DFT results

With r²SCAN+D3(BJ), we obtain for PdZnF6 (R-3) an average volume per atom of 11.9 Å^3/atom. In the lab, PdZnF6 (R-3) shows a volume of 12.10 Å³/atom (diffraction).
With PBEsol, we obtain for TiRu2RhAl2 (P4mm) an average volume per atom of 13.6 Å^3/atom.
With PET-OMat-S (machine-learned potential), we obtain for Ni2BiSbP2 (P21) an average volume per atom of 17.5 Å^3/atom.
Calculations on ScTi3Co16Au4 (P-43m) with r2SCAN (remark: doubtful) yield an average volume per atom of 12.9 Å^3/atom.
With PBEsol, we obtain for La5Ga2 (Ibam) an average volume per atom of 28.6 Å^3/atom.
Calculations on Zr3SeS (Cmcm) with r2SCAN yield an average volume per atom of 21.0 Å^3/atom.
Calculations on ScBN2 (C2/m) with PET-OMAD-S (machine-learned potential) yield an average volume per atom of 9.0 Å^3/atom.
Calculations on ordered Al0.5In0.5N (P3m1) with PBEsol yield an average volume per atom of 12.9 Å^3/atom.
With PET-MAD-S 1.6 (machine-learned potential), we obtain for InGa4AlSb6 (Cm) an average volume per atom of 30.0 Å^3/atom.
Calculations on CoCuP (P4/nmm) with PBEsol yield an average volume per atom of 11.2 Å^3/atom.
Calculations on Ta5VCr2 (I4/mmm) with PBEsol yield an average volume per atom of 15.5 Å^3/atom.
With MACE-MPA-0 (machine-learned potential), we obtain for Zr3Ir2NiZnAl2 (Amm2) an average volume per atom of 16.8 Å^3/atom.
Calculations on Sc4Cr2MnReC2Si4 (P1) with SevenNet-l3i5 (machine-learned potential) yield an average volume per atom of 14.7 Å^3/atom.
Calculations on LaPt2Au2 (Immm) with HSE06 yield an average volume per atom of 20.5 Å^3/atom.
With SevenNet-0 (machine-learned potential), we obtain for ordered K0.5Na0.5LiTiCrSe4 (C2/m) an average volume per atom of 20.9 Å^3/atom.
Calculations on SrLaSi4 (I-4m2) with PBEsol yield an average volume per atom of 21.6 Å^3/atom.
Calculations on Ti3Au4 (I4/mmm) with MACE-MPA-0 (machine-learned potential) yield an average volume per atom of 17.1 Å^3/atom.
With PBEsol, we obtain for Ti2PdN (R-3m) an average volume per atom of 12.4 Å^3/atom.
With EAM (force field), we obtain for Fe5Co4Ni (P4/m) an average volume per atom of 11.4 Å^3/atom.
With PET-MAD-S 1.6 (machine-learned potential), we obtain for InGaAl6As6BiSb (Cm) an average volume per atom of 25.4 Å^3/atom.
Calculations on TlHgInBr6 (P312) with r2SCAN yield an average volume per atom of 35.3 Å^3/atom.
With r2SCAN, we obtain for ordered Ba1.5Sr0.5CaTcO6 (P-4) an average volume per atom of 14.4 Å^3/atom.
Calculations on Fe2P-type Pt2Ge with PBEsol yield an average volume per atom of 15.2 Å^3/atom.
With Stillinger-Weber (force field), we obtain for ordered ZnS0.5Te0.5 (R3m) an average volume per atom of 24.3 Å^3/atom.
With r2SCAN, we obtain for Pb4MgS3Se2 (I4mm) an average volume per atom of 26.4 Å^3/atom.
With r2SCAN, we obtain for La8AgCu2 (C2/m) an average volume per atom of 30.7 Å^3/atom.
With SevenNet-0 (machine-learned potential), we obtain for Cd2Zn5HgS2Te6 (Amm2) an average volume per atom of 29.5 Å^3/atom.
With PET-MAD-S 1.6+D3(BJ) (machine-learned potential), we obtain for K2SBr6 (Fm-3m) an average volume per atom of 29.5 Å^3/atom.
With PBEsol, we obtain for ordered Hf0.6Zr0.4C (I4/mmm) an average volume per atom of 12.4 Å^3/atom.
With PET-OMAD-S (machine-learned potential), we obtain for Al8N2P4SbAs (Fmm2) an average volume per atom of 18.4 Å^3/atom.
With SevenNet-0 (machine-learned potential), we obtain for Mo4Ru6CoNi (Cm) an average volume per atom of 14.0 Å^3/atom.
Calculations on Ni3PtCu12 (Im-3m) with PBEsol yield an average volume per atom of 11.4 Å^3/atom.